Simulation summary

Crystal	Space group	Case	experiment	Method	Result
V4W3Mn	P4/mmm, #123	(110) face, thickness t = 8.5 Å	-	DFT-r2SCAN	surface energy σ 3.1 J/m²
ScZr2Al	P4/mmm	Hf substituting for Zr, 6.25% Hf	-	optPBE-vdW	DOS within ~0.4 eV of EF 0.994 states/eV per atom
KClF2	R-3m, #166	(11-20) face, thickness t = 6.5 Å	-	HSEsol	ionisation energy 7.3 eV
Pd4Ag3	I4/mmm, #139	(101) face, thickness t = 8.3 Å	-	DFT-r2SCAN	⟨dNN⟩ 2.718 Å; slab thickness d between the centres of the outermost atoms 7.526 Å; smallest interatomic separation 2.641 Å
CdGeBr4	C2/m, #12	freestanding sheet, N = 2 layers	-	rev-vdW-DF2	calculated minimum direct band gap 2.765 eV
CaZr2TeO8	Cmmm, #65	S incorporated on the O sublattice (S_O) (next to 1 Ca, 1 Te and 1 Zr), 1 out of 16	-	SevenNet-0+D3(BJ) (machine-learned potential)	substitution energy E_sub 3.4 eV
MgSc2Pd3	P4/mmm, #123	-	-	DFT-PBEsol	DOS within ~0.4 eV of EF 0.558 states/eV per atom
strontium stannate	Imma, #74	-	SrSnO3 (Pnma): volume 13.07 Å³/atom (diffraction)	DFT-r2SCAN	mean atomic volume 13 Å^3/atom
LaCoNiGa5	Imm2, #44	-	-	DFT-r2SCAN	DOS within ~0.4 eV of EF 0.397 states/eV per atom; G_VRH 54.39 GPa; Young's modulus (Voigt–Reuss–Hill average) 137.7 GPa; energy relative to the composition-weighted average of LaCo2Ga5 and LaNi2Ga5 in their Immm forms -4.709 meV per atom; Poisson's ratio (Voigt–Reuss–Hill average) 0.266; polycrystalline longitudinal elastic wave velocity vl 4.777 km s⁻¹
Zr3RhGa5	P-62m, #189	(10-10) face, thickness t = 17.2 Å	-	HISS	DOS within ~0.2 eV of EF 0.222 states/eV per atom
Cs2Zn7CdP2As4	Fmm2, #42	-	-	SevenNet-l3i5 (machine-learned potential)	mean atomic volume 24 Å^3/atom
MgCdHg3Te5	Imm2, #44	(010) face, thickness t = 9.2 Å	-	DFT-PBEsol	surface energy σ 0.2 J/m²